Computed values

hcp Sc (space group No. 194), uniaxially strained by -4.5% along [0001] by PW91 → lowest ω$_{opt}$(Γ) (< 0 if imaginary) 147.0 1/cm
zinc blende SnGe, -0.8% (001) biaxial strain by RPBE → density of states N(E) averaged over approximately E$_{F}$ ± 0.2 eV 0.023 states/eV per atom
zinc blende AlP (space group No. 216) by B3LYP → theoretical VBM–CBM gap 3.09 eV [measured: band gap = 2.43 eV]
Ti2NbC2N (space group I4mm) by DFT (r2SCAN) → lowest ω$_{opt}$(Γ) (< 0 if imaginary) 208.7 1/cm
wurtzite ZnS (space group No. 186) by SCAN → mean atomic volume 19.4 Å3/atom [measured: volume = 19.81 Å³/atom (diffraction)]
zinc blende BeSe (space group No. 216), uniaxially strained by +2.4% along [110] by DFT (PBEsol) → Voigt–Reuss–Hill shear modulus 52.73 GPa, VRH-averaged elastic modulus E 128.4 GPa, E$_{strain}$ 3.709 meV/atom, σ (uniaxial, tension positive) 3.080 GPa, Poisson's ratio from the Hill-averaged bulk and shear moduli 0.218
Ta-Mo-Pt compound TaMo$_{5}$Pt$_{2}$ (space group No. 115) by DFT (r2SCAN) → mean atomic volume 15.8 Å3/atom
CuIr (space group P-3m1) by SevenNet-0 (machine-learned potential) → Voigt–Reuss–Hill shear modulus 59.24 GPa, VRH-averaged elastic modulus E 163.3 GPa, elastic modulus C$_{11}$ 388.0 GPa, elastic modulus C$_{12}$ 256.6 GPa, elastic modulus C$_{13}$ 145.4 GPa, elastic modulus C$_{33}$ 249.7 GPa
Li$_{2}$Zn$_{2}$AsP (space group No. 115) by DFT (PBEsol) → isotropic aggregate V$_{S}$ 3.375 km s⁻¹, elastic-constant Debye temperature T$_{D}$ 439.4 K
niobium phosphide NbP (space group No. 109) by DFT (PBEsol) → Voigt–Reuss–Hill shear modulus 114.0 GPa, VRH-averaged elastic modulus E 288.0 GPa, elastic modulus C$_{11}$ 347.4 GPa, elastic modulus C$_{12}$ 168.1 GPa, elastic modulus C$_{13}$ 136.1 GPa, elastic modulus C$_{33}$ 274.3 GPa [measured: C11 = 350 GPa (tetragonal non-centrosymmetric, single crystal, 77 K, ultrasound pulse-echo), C33 = 270 GPa (tetragonal non-centrosymmetric, single crystal, 77 K, ultrasound pulse-echo)]
LaYO3 (space group P3m1), at 3 GPa by DFT (PBEsol) → effective mass of electrons 0.97 m_0
copper silver bromide Cu$_{3}$AgBr$_{4}$ (space group No. 221) by PET-OMAD-S (machine-learned potential) (remark: doubtful: the cell and its end members may not have kept one structure) → mixing energy relative to AgBr and CuBr in the Fm$\bar{3}$m structure 37.97 meV/atom
L12 Ni$_{3}$Si by GFN1-xTB (tight binding) → mean atomic volume 12.6 Å3/atom
CdBeSSe (space group No. 160) by DFT (PBEsol) → harmonic mean of the directional hole effective masses 0.379 m_0, Voigt–Reuss–Hill shear modulus 27.33 GPa, VRH-averaged elastic modulus E 72.04 GPa, elastic modulus C$_{11}$ 98.27 GPa, elastic modulus C$_{12}$ 42.30 GPa
A15 V$_{3}$Co by DFT (r2SCAN) → mean atomic volume 12.3 Å3/atom
β-cristobalite SiO$_{2}$ (space group No. 122), +2% (001) biaxial strain by non-SCC DFTB (tight binding) → mean atomic volume 14.5 Å3/atom [measured: unstrained SiO2 (P3121): volume = 12.58 Å³/atom (diffraction)]